Calculated properties

[PBEsol] Pr2O3 (P-3m1), biaxially strained by -2.4% in the (11-20) plane: lattice constant a = 3.736 Å, lattice constant c = 5.717 Å, density = 7.745 g/cm³, mean distance to the nearest neighbour = 2.317 Å, shortest distance from O to its first shell of neighbours = 2.270 Å, longest distance from O to its first shell of neighbours = 2.617 Å [observed: unstrained Pr2O3 (A-type (hexagonal La2O3 type), P-3m1): a = 3.85, c = 6 Å; unstrained Pr2O3 (trigonal, P-3m1): density = 6.88 g/cm³]
[LDA] V2GaC (P6_3/mmc): density of states within about 0.2 eV of the Fermi level = 0.574 states/eV per atom
[PBEsol] TiRh2Al5 (Cm), +0.8% uniaxial strain along [001]: volume = 14.8 Å³ per atom
[PBEsol] IrPtCo3Al5 (P4mm): volume = 12.3 Å³ per atom
[vdW-DF3-opt1] CO2 (P4_2/mnm), at 1 GPa: calculated smallest direct gap = 7.108 eV
[HSE06+D3] C6H16O4P2 (P-1), at 2 GPa: mean electron effective mass = 0.98 electron masses
[r2SCAN+D3(BJ)] YHCl2 (P63/mmc), -0.5% uniaxial strain along [1-100]: mean electron effective mass = 1.72 electron masses
[HSE06] Cd2Al3GaSe8 (C2): mean electron effective mass = 0.20 electron masses
[PBEsol] LaIrSi2 (Cmcm) (remark: without LO-TO splitting): highest zone-center phonon frequency = 390 cm⁻¹
[MEAM (force field)] Pd5Cu (Cmmm), biaxially strained by -0.75% in the (001) plane: volume = 14.0 Å³ per atom
[MACE-MPA-0 (machine-learned potential)] LiZrPtGa (F-43m): lowest optical phonon at the zone centre (negative if imaginary) = 147.5 cm⁻¹
[PBEsol] InAl5N6 (P3m1): volume = 11.2 Å³ per atom
[PBEsol] LiBa4Bi3O12 (Im-3m): volume = 15.2 Å³ per atom
[PBEsol] gamma-MnS, at 1 GPa (remark: not the ground state): volume = 20.8 Å³ per atom [observed: MnS (F-43m) at ambient pressure: volume = 21.95 Å³/atom (diffraction)]
[r2SCAN] CaCoIn (Pnma), at 0.5 GPa: calculated band gap = 0.00 eV
[rev-vdW-DF2] CaAu2GeS2Se2 (C2), biaxially strained by +1.2% in the (100) plane: mean electron effective mass = 0.33 electron masses
[HSE06] Ho2CN2O2 (P-3m1): mean electron effective mass = 0.67 electron masses
[r2SCAN] Ca2Ir4ZnGa3 (P-4m2): density = 10.36 g/cm³, mean distance to the nearest neighbour = 2.612 Å, lattice constant a = 4.180 Å, lattice constant c = 10.31 Å, mean distance from the Ga site to its first shell of neighbours = 2.482 Å
[MACE-MPA-0 (machine-learned potential)] Ti5Mo4Al (P4/mmm): volume = 16.0 Å³ per atom
[r2SCAN+D3(BJ)] C6H10ClNO2 (P-1): formation energy = -0.40 eV per atom
[r2SCAN] Ta2Nb4As3Bi3 (Cm), -3% biaxial strain in the (100) plane: density of states within about 0.4 eV of the Fermi level = 0.408 states/eV per atom, energy relative to the unstrained cell = 29.24 meV/atom, mean in-plane stress, positive in tension = -7.657 GPa
[B3LYP] Zn4O3S (I-42m), -0.8% [110] uniaxial strain: calculated smallest direct gap = 2.637 eV
[HSE06] Co6NiGe4 (P3m1): calculated band gap = 0.00 eV
[r2SCAN] IrPtNi4Si6 (Pmm2): density of states within about 0.4 eV of the Fermi level = 0.227 states/eV per atom
[HSE06] CsBiSSe (R3m), biaxially strained by -0.8% in the (0001) plane: calculated smallest direct gap = 2.265 eV, energy relative to the unstrained cell = 0.884 meV/atom, mean in-plane stress, positive in tension = -0.555 GPa
[PET-OMat-S (machine-learned potential)] CuAuNiSn2 (P3m1) (remark: without LO-TO splitting): highest zone-center phonon frequency = 205 cm⁻¹
[r2SCAN] Nb2MoNi (P4/mmm): density of states within about 0.2 eV of the Fermi level = 0.928 states/eV per atom, mean Fermi velocity = 3.299 10⁵ m/s, shear modulus (Hill average) = 60.10 GPa, Young's modulus (Hill average) = 164.5 GPa, elastic constant C11 = 340.4 GPa, elastic constant C12 = 169.0 GPa
[PBEsol] Ba2LaNbO6 (C2/m), -3% [010] uniaxial strain: volume = 15.6 Å³ per atom [observed: unstrained Ba2LaNbO6 (C2/m): volume = 16.10 Å³/atom (diffraction)]
[HSE06] Sr2Pb4I11Br (Pm): calculated smallest direct gap = 3.010 eV
[HSE06] Li2Si3O7 (Pbcm), -1.6% [100] uniaxial strain: calculated smallest direct gap = 7.272 eV, energy relative to the unstrained cell = 0.864 meV/atom, uniaxial stress, positive in tension = -1.440 GPa
[MS0] Sn6Ge5Pb (P3m1) (remark: doubtful: it includes the strain energy of another functional's geometry): formation energy = 0.14 eV per atom
[PBEsol] Ni2Co5Cu (Cmmm): density = 9.411 g/cm³, mean distance to the nearest neighbour = 2.427 Å, lattice constant a = 4.885 Å, lattice constant b = 7.028 Å, lattice constant c = 4.889 Å, mean distance from the Ni site to its 12 nearest neighbours = 2.457 Å